1. hexagonal Cr2SbTe (space group P-6m2, #187): HSEsol largest spin moment on one atom 3.585 μB
2. wurtzite SiGe(10-10) surface, 6.8 Å film, hydrogen-capped: PBE ionization energy 4.55 eV
3. orthorhombic MoReS2Te2 (space group Imm2, #44): r2SCAN lattice constant a 7.023 Å, lattice constant b 7.350 Å, lattice constant c 10.31 Å
4. tetragonal γ-lithium aluminum oxide(001) surface, 9.4 Å film: PBE computed smallest direct gap 3.874 eV
5. rhombohedral InGaS2 (space group R3m, #160), substitutional Pb on the In site, 1 in 7: PBE+D3(BJ) lattice constant a 3.749 Å, lattice constant c 23.73 Å, mean distance from the doped site to its 4 nearest neighbours 2.708 Å, change in volume per atom 1.629 %
6. tetragonal BaCo2As2(101) surface (space group I4/mmm, #139), 11.0 Å film: PBEsol mean distance to the nearest neighbour 2.445 Å, distance between the film's outermost nuclei 9.974 Å, shortest distance between two atoms 2.205 Å
7. zinc-blende GaAs (space group F-43m): PBEsol volume 22.7 Å³ per atom; vs experimental value: volume = 22.59 Å³/atom (diffraction)
8. CdGeBrCl5, 2D slab: PBEsol (remark: doubtful: the cell and its end members may not have kept one structure) energy of mixing from CdGeBr6 and CdGeCl6 as such sheets 1.041 meV/atom
9. monoclinic K8LiAlP4 (space group C2/m, #12): PBE bulk modulus 14 GPa
10. tetragonal LaMn2Si2(101) surface (space group I4/mmm, #139), 7.4 Å film: PET-OMat-S (machine-learned potential) surface energy 1.53 J/m²
11. YGaAlN3 (space group Cm): optB88-vdW (remark: doubtful) hole mass (harmonic mean over directions) 2.977 m_e
12. trigonal GaAl2PAs2 (space group P3m1, #156), neutral Li interstitial, 24-atom cell, from the pure elements: PBEsol formation energy 0.22 eV